Calculated properties

Crystal	Space group	experiment	Method	Formation energy from the elements [eV/atom]
ordered Ba0.5Sr0.5O	I4_1/amd, No. 141	-	DFT-r2SCAN	-2.84
NaInI2	R-3m, No. 166	-	r2SCAN+rVV10	-0.95
2H-MoSe2	P63/mmc	formation enthalpy -234.2 kJ/mol, or -0.8091 eV/atom (powder, 298.15 K, fluorine-combustion calorimetry)	DFT-r2SCAN	-0.75
Nb12AlSiSb2	Fm-3, No. 202	-	DFT-r2SCAN	-0.33
CaTiN2	Pmmn, No. 59	-	DFT-r2SCAN	-1.64
Pt3Al5Si	Imm2, No. 44	-	DFT-PBEsol	-0.83
LiYAl6	Fm-3m, No. 225	-	DFT-r2SCAN	-0.22
HfSnTe4	Cmc2_1, No. 36	-	r2SCAN+rVV10	-0.57
Ni5Be2H2	I-4m2, No. 119	-	DFT-r2SCAN	-0.17
Na2SnSeCl2	P4/nmm	-	r2SCAN+rVV10	-1.53
Cs4HgTeF4	P3m1, No. 156	-	rev-vdW-DF2	-2.21
SrMgZnP2	P3m1, No. 156	-	r2SCAN+rVV10	-0.99
RbHSO3	R3m, No. 160	-	DFT-r2SCAN	-1.52
Be2HfN2	P63/mmc	-	DFT-r2SCAN	-1.22
Ag2YBiS4	P3m1, No. 156	-	DFT-PBE	-0.81
KCuZrTe3	Cmcm, No. 63	-	HSE06+D3	-0.94